LiBiO3 (No. 161) | r2SCAN | hole mass (harmonic mean over directions): 1.993 m_e
Rb2SiH6 (No. 225) | vdW-DF2 | hole mass (harmonic mean over directions): 1.520 m_e
rhombohedral BiFeO3 (No. 161), shear strain of +3.6% between the [0001] and [11-20] directions | r2SCAN (remark: doubtful) | hole mass (harmonic mean over directions): 1.817 m_e
BaCaAsH (No. 186) | r2SCAN (remark: doubtful) | hole mass (harmonic mean over directions): 1.673 m_e
CH3I (No. 14) | rVV10 (remark: doubtful) | hole mass (harmonic mean over directions): 1.691 m_e
HgPb4SSe4 (No. 160) | r2SCAN (remark: doubtful) | hole mass (harmonic mean over directions): 0.593 m_e
ZrS3 (P21/m), +2.25% shear strain between [001] and [010] | rev-vdW-DF2 | hole mass (harmonic mean over directions): 0.689 m_e | energy relative to the unstrained cell: 0.667 meV/atom | shear stress: 0.450 GPa [measured: unstrained ZrS3 (P21/m): hole mass 0.49 m_e (along a, nano-ARPES)]
Hf4ZrS6Se4 (No. 156), under 0.5 GPa | r²SCAN+D3(BJ) | hole mass (harmonic mean over directions): 0.341 m_e
PbCdSe2 (P3m1), at 8 GPa | r2SCAN | hole mass (harmonic mean over directions): 0.688 m_e
C14H8Te2 (No. 14) | LDA | hole mass (harmonic mean over directions): 1.982 m_e
Ar (No. 225), under 4 GPa | LDA (remark: doubtful) | hole mass (harmonic mean over directions): 1.311 m_e
Cs2CaMn2Te4 (C2/m), +0.8% biaxial strain in the (010) plane | PBEsol (remark: doubtful) | hole mass (harmonic mean over directions): 0.535 m_e
C6H4BrPO2 (P1), at 2 GPa | PBEsol+D3(BJ) (remark: doubtful) | hole mass (harmonic mean over directions): 2.350 m_e
C13H10N4O5 (No. 5), under biaxial strain of +1.5% in the (010) plane | HISS (remark: doubtful) | hole mass (harmonic mean over directions): 5.311 m_e
PbHfSe3 (Pm-3m) | HLE16 (remark: doubtful) | hole mass (harmonic mean over directions): 0.807 m_e
Mg2HgZnS4 (No. 121), shear strain of +2.25% between the [100] and [001] directions | vdW-DF-cx | hole mass (harmonic mean over directions): 0.492 m_e